Computed values

DFT (PBEsol) gives Ta3VO10 (Pm) (-0.75% biaxial strain in the (100) plane) a lattice parameter along the a axis of 3.905 angstrom, a cell length b of 3.755 angstrom, a c of 12.60 angstrom, a calculated density of 6.777 g/cm³, an average nearest-neighbour interatomic distance of 1.834 angstrom and a d_max from Ta to its first coordination shell of 2.213 angstrom.
GLLB-SC predicts that Mg2STe (P4/mmm) has a calculated min. direct gap of 2.994 eV.
r2SCAN meta-GGA predicts that Ir2TlPb2 (P-3m1) (-1.2% uniaxial strain along [0001]) has a DOS(EF) of 0.316 states/eV per atom.
MACE-MPA-0+D3(BJ) (machine-learned potential) gives Cs2HgS2O6 (R-3m) a modulus of rigidity (Hill average) of 7.23 GPa, a Young's modulus E in the Hill approximation of 20.36 GPa, an elastic stiffness coefficient c11 of 70.87 GPa, an elastic stiffness coefficient c12 of 58.91 GPa, an elastic stiffness coefficient c13 of 21.92 GPa and an elastic stiffness coefficient c33 of 34.80 GPa.
r2SCAN meta-GGA gives Ba2PdO3 (Immm) (+1.5% biaxial strain in the (001) plane) a lattice parameter along the a axis of 3.902 angstrom, a cell length b of 4.166 angstrom, a c of 13.20 angstrom, a calculated density of 6.642 g/cm³, an average nearest-neighbour interatomic distance of 2.249 angstrom and a minimum first-shell distance around Pd of 2.053 angstrom. As measured, Ba2PdO3 (Immm) has a = 3.836, b = 4.08, c = 13.335 Å (diffraction, on the paper's own axes).
DFT (PBE) gives In3AlO6 (R3) (remark: doubtful) a hole effective mass (harmonic mean over directions) of 1.725 m₀.
DFT (PBEsol) predicts that SiC (P3m1) (+3% uniaxial strain along [0001]) has a strain averaged over the two transverse directions of -0.243 %.
PET-MAD-S 1.6 (machine-learned potential) gives Ca3BN2Br3 (R32) (+3% biaxial strain in the (0001) plane, other dimensions held) an E(ε) − E(0) of 6.765 meV atom⁻¹ and a mean biaxial stress (tension positive) of 1.349 GPa.
HSE06@PBE gives ZrGe3O8 (C222) (-2% biaxial strain in the (100) plane) a calculated band gap of 4.40 eV.
HSE06@PBE gives Cs2KYCl6 (Fm-3m) a calculated min. direct gap of 6.592 eV.
DFT (PBEsol) predicts that Mg2CrSO8 (Amm2) has a calculated band gap of 2.54 eV.
GW (G0W0 from PBE) gives AlInN2 (P3m1) a calculated band gap of 1.91 eV. Measurements on Al0.5In0.5N (alloy, wurtzite, P63mc) find an optical gap of 2.56 eV (film, sputtered on sapphire, degenerate n-type 10^20-10^21 cm-3, Burstein-Moss shifted).